First-principles data

compound, symmetry, system, method, remark, result, observed
YGaH₄F₂, No. 139, -, DFT (PBEsol), -, formation energy -1.1 eV per atom, -
GeSb₄S₇, No. 164, -0.75% biaxial strain parallel to (0001), r2SCAN+rVV10, -, volume 23 Å³ per atom, -
Pb3Be3S2Se4, Cm, -1.5% uniaxial strain along [010], PET-OMAD-S (machine-learned potential), -, volume 24 Å³ per atom, -
Ni₃Fe, No. 59, -, GAM, -, spin polarisation near the Fermi level -69.26 %; largest spin moment on one atom 2.962 μB, "Ni3Fe (Cu3Au type, Pm-3m): ordered moment = 2.97 μB (for Fe, ordered, neutron diffraction)"
Ca₂GdIn₉, No. 139, -, r2SCAN meta-GGA, -, net magnetic moment 0.6 μB per atom, -
Pb₂MgZn₃S₆, No. 6, -, DFT (PBEsol), -, hole mass (harmonic mean over directions) 0.675 m_e, -
Ba₄Zr₃TiO₁₂, No. 123, at a pressure of 8 GPa, DFT (PBEsol), -, calculated band gap 1.9 eV, -
Cu₄Ag₂Al₉, No. 2, -, EAM (force field), -, volume 16 Å³ per atom, -
CaTiN₂O₈, No. 147, -, HSE06+BSE, -, binding energy of the lowest direct exciton 0.949 eV; energy of the lowest bright exciton 2.839 eV; refractive index at 589 nm with excitons 2.233, -
MgZr₃O, No. 63, -, r2SCAN meta-GGA, -, bulk modulus 109 GPa, -
WCo₅, No. 38, -, r2SCAN meta-GGA, -, net magnetic moment 1.2 μB per atom, -
Ga5BP4Sb2, Pmm2, -, r2SCAN meta-GGA, -, formation energy -0.2 eV per atom, -
CuTi2Te4, C2/m, -, HSE06 hybrid DFT, -, volume 24 Å³ per atom, -
WCo, No. 221, -, MGGAC, not the ground state, density of states within about 0.2 eV of the Fermi level 0.637 states/eV per atom; mean Fermi velocity 5.056 10⁵ m/s; spin polarisation near the Fermi level 14.82 %; largest spin moment on one atom 1.872 μB, -
CaAg₆Si₂, No. 123, -, PET-OMAD-S (machine-learned potential), -, bulk modulus 94 GPa, -
half-Heusler TbPtBi, -, -, HSE06 hybrid DFT, -, density of states within about 0.2 eV of the Fermi level 0.014 states/eV per atom; largest spin moment on one atom 5.936 μB, -
CsNa₂As, No. 166, -, HSE06 hybrid DFT, -, mean electron effective mass 0.13 electron masses, -
orthorhombic LaTiO3, Pnma, +1.6% uniaxial strain along [001], r2SCAN meta-GGA, -, "density of states within about 0.4 eV of the Fermi level 0.487 states/eV per atom; energy relative to the unstrained cell 1.632 meV/atom; uniaxial stress, positive in tension 2.820 GPa", -
Cd₄HgS₄Te, No. 8, -0.8% biaxial strain parallel to (001), HSE06 hybrid DFT, -, "calculated smallest direct gap 0.992 eV; energy relative to the unstrained cell 0.837 meV/atom; mean in-plane stress, positive in tension -0.515 GPa", -
monoclinic Cr₅Te₈, No. 12, -, r2SCAN meta-GGA, -, net magnetic moment 1.1 μB per atom, "CrTe1.6 (alloy, C2/m): saturation moment per atom = 0.9231 μB (saturation magnetization)"
Cd2Pb3Sn3S8, Pmm2, +1.5% uniaxial strain along [100], SevenNet-l3i5 (machine-learned potential), -, "energy relative to the unstrained cell 0.823 meV/atom; uniaxial stress, positive in tension 0.710 GPa", -
Fe2Pd2Ni5, C2/m, -, DFT (PBEsol), -, lattice constant a 10.76 Å; lattice constant b 3.571 Å; lattice constant c 5.741 Å; density 9.801 g/cm³; mean distance to the nearest neighbour 2.463 Å; β of the conventional cell 108.3 °, -
MgGeBi2, P4/mmm, -, PET-OMat-S (machine-learned potential), -, shear modulus (Hill average) 7.11 GPa; Young's modulus (Hill average) 20.32 GPa; elastic constant C11 52.90 GPa; elastic constant C12 45.50 GPa; elastic constant C13 42.17 GPa; elastic constant C33 60.69 GPa, -
Pb₅HgSe₆, No. 12, -, GFN1-xTB (tight binding), -, shear modulus (Hill average) 43.66 GPa; Young's modulus (Hill average) 112.4 GPa; Poisson's ratio (Hill average) 0.287; longitudinal speed of sound in a polycrystal 3.970 km/s; transverse speed of sound in a polycrystal 2.169 km/s; elastic Debye temperature 244.7 K, -
Ca₂CdCuO₄, No. 65, -, SevenNet-l3i5 (machine-learned potential), without LO-TO splitting, highest zone-center phonon frequency 666 cm⁻¹, -
Fe₃As, No. 221, -, DFT (PBEsol), -, calculated band gap 0.0 eV, -
KScTe₂, No. 166, -, DFT (PBEsol), -, elastic constant C33 55.89 GPa; elastic constant C44 21.97 GPa; Poisson's ratio (Hill average) 0.250; longitudinal speed of sound in a polycrystal 3.646 km/s; transverse speed of sound in a polycrystal 2.106 km/s; elastic Debye temperature 221.1 K, -
Pd₂Co₃Ni₂, No. 160, -3% biaxial strain parallel to (11-20), DFT (PBEsol), -, net magnetic moment 1.0 μB per atom, -
MgTe, No. 119, constrained to the MnTe lattice, r2SCAN-L, -, calculated band gap 3.0 eV, unstrained MgTe (phase not stated): band gap = 3.49 eV
CaNbVO₆, No. 8, applied [010]–[100] shear of +3%, WC, -, calculated band gap 2.6 eV, -
Bi₂Ir₂O₇ pyrochlore, -, +0.75% biaxial strain parallel to (111), DFT (PBEsol), -, volume 13 Å³ per atom, -
Mn₄Fe₂GaSn, No. 47, -, DFT-LDA, -, density of states within about 0.2 eV of the Fermi level 0.948 states/eV per atom; spin polarisation near the Fermi level 26.00 %; largest spin moment on one atom 2.089 μB, -